DFT-PBEsol run on TiHfSiGe in Cmm2 finished: volume = 16.2 Å³ per atom
DFT-PBEsol run on delafossite CuAlO2 in R-3m, under biaxial strain of +1% in the (0001) plane, other dimensions fixed finished: strain energy = 1.783 meV atom⁻¹
HSE06@PBE run on SnF4 in I4/mmm finished: computed Eg (direct) = 5.559 eV
DFT-r2SCAN run on SbAuPdSn in P3m1 finished: formation energy = -0.28 eV atom⁻¹
DFT-PBEsol run on rock-salt BaSe in Fm-3m finished: modulus of rigidity (Hill average) = 22.82 GPa, Hill Young's modulus EH = 57.62 GPa, elastic modulus C11 = 93.92 GPa, elastic modulus C12 = 13.74 GPa, elastic modulus C44 = 15.36 GPa, largest normal-mode wavenumber at the simulation cell's Brillouin-zone center = 118.4 cm-1
SevenNet-0 (machine-learned potential) run on PdCd in P4/mmm finished: modulus of rigidity (Hill average) = 19.39 GPa, Hill Young's modulus EH = 55.03 GPa, elastic modulus C11 = 125.6 GPa, elastic modulus C12 = 100.3 GPa, elastic modulus C13 = 112.7 GPa, elastic modulus C33 = 125.1 GPa
SCAN run on MoGeSi in Fdd2 (remark: doubtful) finished: density of states within about 0.2 eV of the Fermi energy = 0.203 states/eV per atom
DFT-PBEsol run on Mg2FeF6 in Fm-3m finished: density of states within about 0.2 eV of the Fermi energy = 0.845 states/eV per atom, spin polarization ratio near the Fermi energy = -93.33 %, highest spin magnetic moment among all atomic sites = 3.519 μB
DFT-PBEsol run on TaW2 in P-3m1 finished: density of states within about 0.2 eV of the Fermi energy = 0.425 states/eV per atom, average band velocity magnitude at EF = 7.730 10⁵ m/s, isotropically averaged Drude plasma energy = 7.396 eV, ωp (basal plane) = 7.387 eV, ħω_p,c = 7.414 eV, direction-averaged ρλ = 8.597 10⁻¹⁶ Ω m²
PBEsol+D3(BJ) run on zinc-blende BP, +2.4% isotropic strain within the (001) plane finished: computed Eg (direct) = 3.005 eV [measured: BP (F-43m): smallest direct gap 4.25 eV (film, photo- and electroreflectance)]
PET-OMAD-S (machine-learned potential) run on reidite (ZrSiO4) finished: modulus of rigidity (Hill average) = 106.8 GPa, Hill Young's modulus EH = 278.2 GPa, elastic modulus C11 = 427.6 GPa, elastic modulus C12 = 187.0 GPa, elastic modulus C13 = 147.9 GPa, elastic modulus C33 = 326.2 GPa [measured: ZrSiO4 (phase not stated): shear modulus 109 GPa (isotropic average); ZrSiO4 (zircon, I41/amd): Young's modulus 165 GPa (ceramic, 298 K)]
DFT-PBEsol run on BeAl2C2 in P-3m1 finished: volume = 9.8 Å³ per atom